Benchmark for 2H-MoTe2

Lattice constant c
- calculated, r²SCAN+rVV10: 14.2 Å
- calculated, rVV10: 14.23 Å
- calculated, rev-vdW-DF2: 14.06 Å
- expt.: 13.974 Å (2H, literature diffraction data)
- expt.: 13.963 Å (2H hexagonal, powder, 300 K, X-ray pair distribution function refinement)
- expt.: 13.91 Å (single crystal, 100 K, single-crystal X-ray diffraction)

Highest zone-center phonon (calculated without LO-TO splitting)
- calculated, vdW-DF-cx: 291.8 cm⁻¹
- calculated, LDA: 295.1 cm⁻¹
- calculated, r²SCAN+rVV10: 293 cm⁻¹
- calculated, rVV10: 273.1 cm⁻¹
- calculated, optB88-vdW: 278 cm⁻¹
- calculated, rev-vdW-DF2: 284.6 cm⁻¹
- calculated, r2SCAN: 291 cm⁻¹
- expt.: 290 cm⁻¹ (micro-Raman)

C44
- calculated, rev-vdW-DF2: 20.7 GPa
- calculated, r²SCAN+rVV10: 18.1 GPa
- calculated, LDA: 26.26 GPa
- expt.: 25 GPa (Raman interlayer shear mode frequencies)